formula; space group; system; theory; result; experiment
GdGe2LiPt; I-4m2; -; r2SCAN+SOC; "density of states within about 0.2 eV of the Fermi level 0.325 states/eV per atom; largest spin moment on one atom 6.815 μB; largest orbital moment on one atom, in size 0.009 μB"; -
rock-salt CdO; -; -2.4% uniaxial strain along [001]; r2SCAN; volume 12.9 Å³ per atom; unstrained CdO (Fm-3m): volume 12.95 Å³/atom (diffraction)